| crystal | symmetry | case | theory | remark | result | experiment |
|---|---|---|---|---|---|---|
| LiSmSe2 | P3m1 | temperature: 300, carriers: holes, doping: 19 | r2SCAN's bands with HSE06's correction to the gap (with spin-orbit coupling) | 4f levels left out | calculated Eg (with SOC) 2.67 eV | - |
| InGeSbO6 | #149 | temperature: 300, carriers: electrons, doping: 19 | r2SCAN's bands with HSE06's correction to the gap (with spin-orbit coupling) | - | calculated Eg (with SOC) 3.63 eV | - |
| NaLiS | #129 | temperature: 300, carriers: holes, doping: 19 | derived from HSE06 and from r2SCAN's bands with HSE06's correction to the gap (with spin-orbit coupling) | - | calculated Eg (with SOC) 4.17 eV | - |
| lithium iodide (LiI) | #129 | temperature: 300, bands: hse06, carriers: holes, doping: 19 | derived from HSE06+D3 and from r2SCAN's bands fitted to HSE06's (with spin-orbit coupling) | - | calculated Eg (with SOC) 4.58 eV | LiI (Fm-3m): band gap = 6.4 eV |
| Cs3Nb2Cl15 | #2 | temperature: 300, bands: hse06, carriers: holes, doping: 19 | derived from HSE06 and from r2SCAN's bands fitted to HSE06's (with spin-orbit coupling) | - | calculated Eg (with SOC) 2.94 eV | - |
| scandium oxysulfide (Sc2O2S) | #164 | temperature: 300, carriers: holes, doping: 19 | derived from HSE06 and from r2SCAN's bands with HSE06's correction to the gap (with spin-orbit coupling) | - | calculated Eg (with SOC) 3.16 eV | - |
| Y2CBr2 | P-3m1 | - | derived from HSE06+D3 and from r2SCAN's bands fitted to HSE06's (with spin-orbit coupling) | - | calculated Eg (with SOC) 1.46 eV | - |
| K2TiWN4 | #82 | temperature: 300, bands: hse06, carriers: holes, doping: 19 | derived from HSE06 and from r2SCAN's bands fitted to HSE06's (with spin-orbit coupling) | - | calculated Eg (with SOC) 2.95 eV | - |
| K6MgO4 | #186 | - | derived from HSE06 and from r2SCAN's bands fitted to HSE06's (with spin-orbit coupling) | - | calculated Eg (with SOC) 3.15 eV | - |
| CuZn2AlS4 | I-42m | temperature: 300, bands: hse06, carriers: holes, doping: 19 | derived from HSE06 and from r2SCAN's bands fitted to HSE06's (with spin-orbit coupling) | - | calculated Eg (with SOC) 3.08 eV | - |
| PdPtSeBr2 | #8 | temperature: 300, bands: hse06, carriers: electrons, doping: 19 | derived from HSE06 and from r2SCAN's bands fitted to HSE06's (with spin-orbit coupling) | - | calculated Eg (with SOC) 1.44 eV | - |
| lanthanum oxytelluride (La2O2Te) | #139 | temperature: 300, bands: hse06, carriers: holes, doping: 19 | derived from HSE06 and from r2SCAN's bands fitted to HSE06's (with spin-orbit coupling) | - | calculated Eg (with SOC) 2.58 eV | - |
| Li3AgAl4Te8 | #81 | - | DFT-HSE06 | - | calculated Eg (with SOC) 2.76 eV | - |
| YHI2 | P63/mmc | - | r2SCAN's bands with HSE06's correction to the gap (with spin-orbit coupling) | - | calculated Eg (with SOC) 3.50 eV | - |
| RbBrCl | #139 | - | derived from HSE06 and from r2SCAN's bands with HSE06's correction to the gap (with spin-orbit coupling) | - | calculated Eg (with SOC) 3.21 eV | - |
| defect chalcopyrite zinc aluminum selenide | - | temperature: 300, bands: hse06, carriers: holes, doping: 19 | derived from HSE06 and from r2SCAN's bands fitted to HSE06's (with spin-orbit coupling) | - | calculated Eg (with SOC) 3.17 eV | band gap = 3.52 eV (13 K, optical energy gap) |
| RbK3Nb3SbO12 | #8 | - | PBE0 | - | calculated Eg (with SOC) 4.46 eV; ρ_calc 5.17 g cm⁻³ | - |
| iodine monochloride (ICl) | #14 | - | derived from HSE06 and from r2SCAN's bands fitted to HSE06's (with spin-orbit coupling) | - | calculated Eg (with SOC) 2.58 eV | - |
| CsNbCl6 | R-3 | temperature: 300, bands: hse06, carriers: holes, doping: 19 | derived from HSE06 and from r2SCAN's bands fitted to HSE06's (with spin-orbit coupling) | - | calculated Eg (with SOC) 3.35 eV | - |
| CdSb2O6 | #162 | temperature: 300, carriers: electrons, doping: 19 | r2SCAN's bands with HSE06's correction to the gap (with spin-orbit coupling) | - | calculated Eg (with SOC) 3.63 eV | band gap = 3.48 eV (powder, diffuse reflectance) |
| copper(I) bromide-IV | #129 | temperature: 300, bands: hse06, carriers: holes, doping: 19 | derived from HSE06+D3 and from r2SCAN's bands fitted to HSE06's (with spin-orbit coupling) | - | calculated Eg (with SOC) 2.35 eV | CuBr (γ, cubic, F-43m): band gap = 3.08 eV (direct, at low temperature) |
| 3R-copper aluminum oxide | - | temperature: 300, bands: hse06, carriers: holes, doping: 19 | derived from HSE06 and from r2SCAN's bands fitted to HSE06's (with spin-orbit coupling) | - | calculated Eg (with SOC) 3.47 eV | - |
| YMgCBr | #164 | temperature: 300, bands: hse06, carriers: electrons, doping: 19 | derived from HSE06+D3 and from r2SCAN's bands fitted to HSE06's (with spin-orbit coupling) | - | calculated Eg (with SOC) 2.60 eV | - |
| ZrSe2S | #11 | temperature: 300, bands: hse06, carriers: electrons, doping: 19 | derived from HSE06+D3 and from r2SCAN's bands fitted to HSE06's (with spin-orbit coupling) | - | calculated Eg (with SOC) 1.09 eV | - |